First-principles data

formula & symmetry & case & method & remark & result & observed \\
\hline
the reaction CH3O* → CH3* + O* on Rh(211) & - & - & rev-vdW-DF2 & this method missed its lab check & intrinsic activation energy of the surface step, from the adsorbed reactant 1.46 eV & - \\
α-cristobalite SiO2(101) with 4.9 single silanols per nm² & - & band of the symmetric C-H stretch of CH2 bonded to two C (one mode per cell) at the reacting site after the step O-H* + Si(nPr)(OMe)3 → O-Si(nPr)(OMe)2* + MeOH, 1.6 nm² cell & rev-vdW-DF2 & the product may have lower forms & average length of the stretching bonds 1.104 Å & - \\
non-crystalline InGaZnO4 formed by cooling at 270 kelvin per picosecond & - & In atom (bonded to 6 O at 2.10 to 2.30 Å), non-defective cell, melt-quench realization 1 & LAK on r2SCAN geometries & such values missed their lab check, which had only other elements; a learned potential made the glass & ¹¹⁵In C_Q 191 MHz & - \\
third transition state in the aqueous cleavage of the Ge-Ge bond of Ge(GeH3)2F-GeH3 (a cluster model of germanium) by F⁻ & - & 3 further explicit waters, etchant at 1 mol/L, associative path; at this point: H transfer & B3LYP-D4/C-PCM & - & Ge–Ge distance to the leaving group 4.205 Å; magnitude of the imaginary wavenumber 767 cm^-1 & - \\
O_Ti defect 3.8 Å beneath the Si/Ti-terminated (0001) surface of Ti5Si3 & - & O shifts off the site during geometry optimization & RPBE on rescaled rev-vdW-DF2 geometries & the same calculation in rev-vdW-DF2 missed its lab check on pure metals & ΔE for host + H2O(g) → host with O replacing one Ti + H2(g) + Ti(s) 3.00 eV & - \\
Cu & #225 & substitutional Rh on the Cu site at the 1/2⟨110⟩ edge dislocation, dislocation with b = 1/2⟨110⟩ lying along ⟨112⟩ in the (111) slip plane, defect–image distance 8.7 Å along the line & r2SCAN on PBEsol geometries & this method missed its lab check & binding energy to the dislocation (positive = attractive) 0.09 eV & - \\
Si & #227 & Si PKA, 4-fold coordinated by Si, 144 atoms in the cell, 0 K, knock-on direction ≈3° from [311] and 32° from an outward bond vector, Si atom 2.0 Å ahead and 1.2 Å off that line, one run with recoil energy 11.9 eV & r2SCAN molecular dynamics & - & E_pot(t = 38.67 fs) − E_pot(perfect crystal) 7.54 eV; E_pot(t = 55.06 fs) − E_pot(perfect crystal) 9.36 eV & - \\
the reaction NCH2CHN* → NCHCHN* + H* on Al/Ni-terminated NiAl(110) & - & - & harmonic transition-state theory on r2SCAN+rVV10//rev-vdW-DF2 & the same calculation in rev-vdW-DF2 missed its lab check on barriers & base-10 logarithm of the forward reaction rate constant in s⁻¹ at 200 °C 5.1; base-10 logarithm of the forward reaction rate constant in s⁻¹ at 300 °C 6.6; base-10 logarithm of the forward reaction rate constant in s⁻¹ at 400 °C 7.6; common logarithm of the rate constant of the back reaction in s⁻¹ per site, at 300 °C and unit coverages 3.9 & - \\
tetragonal TiBaO3 & #99 & substitutional antimony impurity at the barium site & G0W0@r2SCAN + r2SCAN relaxation energies & the perfect host is probably unstable at 0 K; the host's gap is unsure; not converged with the cell's size; not checked against measurements & charge-state transition level (3+/+) referenced to the VBM 0.38 eV & - \\
amorphous Al2O3 surface bearing 7.2 OH groups per nm² & - & H2O adsorbed on a full inhibitor layer of acetic acid (bound by AcOH + OH* → C2H3O2* + H2O; 5.4 per nm²), lateral cell area 1.11 nm², under 10 Pa of gas & transition-state theory on optB88-vdW//r2SCAN+rVV10 & r2SCAN+rVV10 missed its lab check on layers' densities and losses; one patch of a glass that a learned potential made; the slab has a lower form & lg θeq for molecular adsorption at 250 °C, with no reactions considered -4.1 & - \\
the Sc adatom on Al-terminated L12 Al3Sc(210) & - & ideal cut, lowest-energy termination & DFT-r2SCAN & not checked against measurements; uses lower magnetic states in which it wasn't relaxed; this ideal face wouldn't be stable in equilibrium & hop-rate prefactor along [001] (Vineyard, harmonic approximation) 24 THz; imaginary frequency at the top of the migration barrier along [001], given as a positive number 2.2 THz & - \\
AlN:Sc (25 cat%), layered hexagonal structure with the layers fixed flat & - & pinned to the wurtzite polymorph's (0001) surface mesh, biaxial in-plane strain of -3%, cation disorder from a single Al36Sc12N48 SQS & HSE06 on r2SCAN+rVV10 geometries & not checked against measurements & energy referenced to the wurtzite film 523.6 meV per formula unit & - \\
amorphous 1:4:1 indium-gallium-zinc oxide & - & O atom (bonded to 3 Ga; to 4 Ga without the defect; 2.64 Å from the defect) at an O vacancy holding two H (charge +2; as one H on metal and a hydroxyl; the missing O was bonded to 3 Ga; nearest metals Ga at 1.8 Å, Ga at 2.4 Å, Ga at 2.8 Å, Ga at 2.9 Å and Ga at 3.1 Å) & DFT-r2SCAN & not checked against measurements; a learned potential made the glass; without the cell's charged background, about 0.2 eV higher per unit of positive charge; with the core hole its sign may differ & initial-state oxygen 1s core-electron binding energy minus its mean value in the film without defects 0.72 eV; O 1s binding energy shift in the initial-state approximation, relative to the same atom without the defect 0.31 eV & - \\
bare Ru(0001) & - & band of the C-H stretch of CH3 bonded to N (the 4th highest in wavenumber of 5 such; 2 modes per cell) at the reacting site after the step Hf(NMe2)4 → Hf(NMe2)3* + NMe2*, 1.0 nm² cell & DFT-PBEsol & the product may have lower forms & average length of the stretching bonds 1.127 Å & - \\
pristine (100) surface of TiN & - & H2O adsorbed on a full inhibitor layer of aniline (bound by aniline → C6H6N* + ½ H2; 4.5 per nm²), surface cell area 1.78 nm² & transition-state theory on r2SCAN+rVV10 & this method missed its lab check on layers' densities and losses & Arrhenius activation energy of molecular desorption at 250 °C 1.23 eV; log10 A (s⁻¹), molecular desorption, 250 °C 17.0; log10 of the molecular desorption rate constant in s⁻¹ at 150 °C 2.4; log10 of the molecular desorption rate constant in s⁻¹ at 250 °C 5.2; log10 of the molecular desorption rate constant in s⁻¹ at 350 °C 7.1; log10 of the molecular desorption rate constant in s⁻¹ at 450 °C 8.4 & - \\
aqueous conversion of [Bi(NH2OH)(H2O)7]³⁺ (dodecahedral, singlet, ligand bound by 1 O on N, protonated at amine N) to [Bi(NH2OH)(H2O)8]³⁺ (tricapped trigonal prismatic, singlet, ligand bound by 1 amine N, protonated at O on N) & - & balanced by liquid water; ligand, in any protonation state: hydroxylamine & ωB97M-V/SMD//B3LYP-D4 with no outer waters & not checked against measurements & standard-state Gibbs free energy change (25 °C) 21.1 kJ/mol & - \\
F_ads on C54-TiSi2(111) with Si termination and a preadsorbed Si areal density of 8.8 nm⁻² & - & supercell area of 1.36 nm² & optB88-vdW//rev-vdW-DF2 & the same calculation in rev-vdW-DF2 missed its lab check on clean surfaces & adsorption energy, with more negative values meaning stronger binding -5.01 eV; ΔΔE_ads vs. clean surface (positive = weaker binding) 0.00 eV & - \\
an extra Ru atom in amorphous Zn2SiO4 & - & charge +1, mean over cells' lowest sites & DFT-r2SCAN & a learned potential made the glass & Bader charge on the Ru atom 0.77 e; net spin magnetization 1 μB & - \\
interstitial oxygen in amorphous indium gallium zinc oxide (In:Ga:Zn = 3:1:1) & - & at a site where it rests at charge 0 as a peroxide ion, with O bonded to In at 2.16 Å, In at 2.19 Å, and O bonded to In at 2.16 Å, In at 2.19 Å, Zn at 2.48 Å, Fermi level at the conduction band minimum, against ½O2 & DFT-HSE06 & a learned potential made the glass; not checked against measurements, and a related check on crystals missed; one site in one model & energy required to form the defect in charge state 0 0.95 eV; energy required to form the defect in charge state -2 -0.33 eV & - \\
MoOI2(a) → MoI2(a) + O(a) on the Mo(111) facet & - & - & harmonic transition-state theory on rev-vdW-DF2 & this method missed its lab check on barriers; a bond is so stretched that an adsorbate may be little more than its pieces & base-10 logarithm of the forward reaction rate constant in s⁻¹ at 200 °C 5.7; base-10 logarithm of the forward reaction rate constant in s⁻¹ at 300 °C 7.0; base-10 logarithm of the forward reaction rate constant in s⁻¹ at 400 °C 7.9 & - \\
acetylacetone (enol) adsorbed on amorphous HfO2 with 6.7 OH per nm² & - & molecular adsorption, coverage 0.84 nm⁻² & HSE06-D3//r2SCAN+rVV10 & not checked against measurements; one small patch, and a learned potential made the glass & Ead (negative values indicate attraction to the surface) -1.46 eV & - \\
amorphous 2:1:1 indium-gallium-zinc oxide & - & O atom (bonded to 1 In, 1 Ga and 2 Zn at 1.86 to 2.24 Å), non-defective cell, melt-quench realization 2 & DFT-r2SCAN & such values missed their lab check; a learned potential made the glass & C_Q(¹⁷O) -1.99 MHz; electric-field-gradient (EFG) asymmetry η 0.27 & - \\
aqueous conversion of C10H14N2O8²⁻ (singlet, protonated at amine N ×2) to C10H14N2O8²⁻ (singlet, closed by a hydrogen bond from an acidic OH to another of its oxygens, protonated at amine N and carboxyl O) & - & ligand, in any protonation state: ethylenediaminetetraacetate & r2SCAN-D4/SMD//B3LYP-D4 with no outer waters & not checked against measurements & standard-state Gibbs free energy change (25 °C) 11.9 kJ/mol & - \\
the reaction HCl* → Cl* + H* on Si-terminated hexagonal MoSi2(10-11) & - & - & rev-vdW-DF2 & - & stretched Cl-H bond length in the TS geometry (bond breaking) 1.50 Å; modulus of the imaginary harmonic frequency of the transition structure on a rigid slab 391 cm^-1; net charge on the adsorbate at the saddle point (Bader partitioning) -0.24 e; ZPE correction to Ea,fwd -0.08 eV & - \\
Mo(CO)6 adsorbed on bare α-MoO3(010) & - & coverage 0.77 per nm², intact & HSE06-D3//r2SCAN+rVV10 & not checked against measurements & Ead (negative values indicate attraction to the surface) -0.48 eV & - \\
zinc-blende BP & #216 & substitutional tungsten impurity at the boron site, 1E20 defects/cc, defect charge -1, free-carrier scattering off & PBEsol (partly with r2SCAN force constants) + T-matrix and Boltzmann transport & the same calculation in r2SCAN missed its lab check on dopants that give free carriers; from a small supercell, whose images affect the defect strongly & drop in κ_lat at T = 300 K 78 %; added lattice thermal resistivity Δ(1/κL) at 300 K 7.1 m K/kW & - \\
grain boundary diffusion of Ni along the Σ5 (210)[001] symmetric tilt grain boundary in fcc Ag & - & - & DFT-r2SCAN & this method missed its lab check & ΔE_sub of Ni relative to the most stable Ni state there 0.00 eV; energy of the Ni_Ag–V_Ag pair relative to the most stable Ni state there 0.11 eV & - \\
loss of H⁻ from CH2FCH2F on gas-phase electron attachment to leave neutral CH2FCHF & - & parent molecule: 1,2-difluoroethane & ωB97M-V//ωB97X-D3(BJ) & not checked against measurements & thermochemical reaction threshold ΔE(0 K) 3.42 eV & - \\
uncovered (111) face of CoSi2 with a terminal silicon–cobalt–silicon trilayer & - & surface Si atom (bonded to 4 Co and Si, and to Ti of the adsorbate; 1.5 Å below the adsorbate-free surface's top heavy atom) beside reacted TiCl4 (split into Cl3Ti (on Co and Si) and Cl (on Co and Si)), surface coverage 0.91 nm⁻² & RPBE ΔSCF on r2SCAN+rVV10 geometries & its lab check passed, but had no case like this; other products may be lower & Fermi-referenced Si 2p3/2 XPS binding energy calibrated to a single measured peak 99.62 eV; Si 2p3/2 binding energy shift relative to the substrate peak 0.13 eV & - \\
polar Pca2₁ phase of Hf0.5Zr0.5O2 with 3.12 cat.% Ca and compensating vacancies on 1.56% of O sites & - & Zr16Hf15CaO63 SQS supercell, one configuration, matched to the polar phase's (111) plane at +2% biaxial strain, own lowest-energy orientation & DFT (LDA) & not checked against measurements & ΔE vs. polar Pca21 film 0.0 meV per formula unit & - \\
W & Im-3m & jump of one solute Sn atom into a neighboring W vacancy, 2.74 Å jump with fractional vector 0.5, 0.5, 0.5 & DFT-r2SCAN & not checked against measurements & migration energy Em 0.54 eV & - \\
B2 PdLu & - & - & DFT-PBEsol & - & unit-cell edge length a 3.3896 Å & a = 3.422 Å (diffraction) \\